Computed values

orthorhombic Mg2Zn3Se4Te (space group Imm2), 2 GPa
functional: r2SCAN
static k value: 8.3

wurtzite magnesium selenide (space group P6_3mc), +2% (0001) biaxial strain
functional: r2SCAN+D3(BJ)-ATM
static k value: 6.9

orthorhombic Ca2CO4 (space group Pnma)
functional: r2SCAN+D3(BJ)
static k value: 8.9

rhombohedral ordered Sc0.25Al0.75N (space group R3m)
functional: r2SCAN
static k value: 9.5
experimental value: Sc0.25Al0.75N (alloy, wurtzite, P63mc): static permittivity 22 (film, along c, 300 K, capacitance-voltage)

monoclinic MgGaScSe2Te2 (space group C2), lattice parameters set to MgGaAlSe2Te2 values
functional: r2SCAN
static k value: 9.8

rhombohedral Ca2CdWO6 (space group R3)
functional: r2SCAN
static k value: 17.5

rhombohedral AgCNS (space group R3m), under uniaxial strain of +1.5% in the [1-100] direction, other dimensions fixed
functional: r2SCAN
static k value: 6.2

tetragonal Al5P2As2Sb (space group I-4m2)
functional: PBEsol
remark: doubtful
static k value: 11.7

tetragonal BaCu2SiS4 (space group I-42m), lattice parameters set to SrCu2SiS4 values
functional: PBEsol
remark: doubtful
static k value: 10.7

Y6WO12 (space group R-3), +3% biaxial strain in the (11-20) plane, other dimensions held
functional: r2SCAN
static k value: 32.3

Y3CuO6 (space group P2/m)
functional: r2SCAN
static k value: 17.4

monoclinic BaSr3AsSbBr2 (space group Pm)
functional: r2SCAN
static k value: 12.4